Simulation summary

We ran rev-vdW-DF2 on a sheet of GeBiSbTe4 (Cm) (2 layers) (remark: doubtful) and found that its work function is 5.4 eV.
When P_Se (site 2 of 5) in ordered Hf₀.₇₅Zr₀.₂₅Se₁.₂₅Te₀.₇₅ (Pm, monoclinic) (site fraction 1/10) is calculated with DFT-PBE (remark: doubtful: it includes the strain energy of another functional's geometry), the substitution energy is 1.5 eV.
When Tl₂As₂TiS₆(101̄0) (P3̄, trigonal) (slab thickness = 5.7 Å) is calculated with PW91, the calculated smallest direct gap is 0.916 eV.
We ran r²SCAN+D3(BJ) on Fe substituting for W (site 2 of 3) in W3MoS8 (Pmm2) (1 in 6) and found that its net spin moment of the cell is 2.024 μB and its largest spin moment on one atom is 2.438 μB.
When a sheet of ordered W₀.₅Mo₀.₅S₂ (Cm, monoclinic) (layer count 1) is calculated with PBE+D3(BJ), the electron affinity is 4.0 eV.
We ran DFT-r2SCAN on Ga6P5N (Cm) and found that its calculated band gap is 0.4 eV.
When WSeS (P6̄m2, hexagonal) is calculated with DFT (LDA), the calculated widest gap near the Fermi level is 0.497 eV and the calculated gap between filled and empty levels is 0.497 eV. Experimentally, WSeS (P3m1) has an optical gap of 1.84 eV (film, 1 layer, photoluminescence band centre).
We ran DFT-PBE on a (11-20) film of AsP (t ≈ 9 Å, outermost As atoms replaced with Sb) (remark: doubtful: the cells may differ in a second way, such as a distortion that only some of them made, so their differences needn't come from the stated change) and found that its density of states within about 0.2 eV of the Fermi level is 0.140 states/eV per atom.
We ran DFT-PBEsol on the (110) surface of CoAg2Cu (P4mm) (7.7 Å film) and found that its surface energy is 1.4 J/m².
When the (10-10) surface of Mg2Cu3Si (P63/mmc) (4.3 Å film) is calculated with DFT-r2SCAN, the work function is 3.9 eV.
When AgGaSeTe(112̄0) (P3m1, trigonal) (slab thickness = 7.7 Å) is calculated with DFT-PBEsol (remark: doubtful: the cells may differ in a second way, such as a distortion that only some of them made, so their differences needn't come from the stated change), the ionization potential is 5.4 eV.
When Sn₃PbS₄ (Pm3̄m, cubic) is calculated with vdW-DF2, the shear modulus (Hill average) is 25.68 GPa, the Young's modulus (Hill average) is 64.34 GPa, the elastic constant C11 is 98.93 GPa, the elastic constant C12 is 15.52 GPa, the elastic constant C44 is 18.37 GPa and the Poisson's ratio (Hill average) is 0.253.
When the (010) surface of Ta2O5 (Pmmn) (6.6 Å film) is calculated with DFT-PBEsol, the calculated smallest direct gap is 2.760 eV. When bulk Ta2O5 (Amm2) is measured, the band gap is 4.0 eV (powder, diffuse reflectance).
When RhPt(112̄0) (R3̄m, rhombohedral) (slab thickness = 9.5 Å) is calculated with DFT-PBEsol, the calculated band gap is 0.0 eV.
We ran DFT-PBEsol on Ag4IBr3 (Pm-3m) and found that its density is 6.938 g/cm³, its mean distance to the nearest neighbour is 2.880 Å, its lattice constant a is 5.759 Å, its mean distance from Br to its 6 nearest neighbours is 2.880 Å and its mean distance from I to its 6 nearest neighbours is 2.880 Å.
We ran TPSS on GaAlO₃(112̄0) (R3m, rhombohedral) (slab thickness = 9.2 Å) (remark: doubtful: it includes the strain energy of another functional's geometry) and found that its surface energy is 1.4 J/m².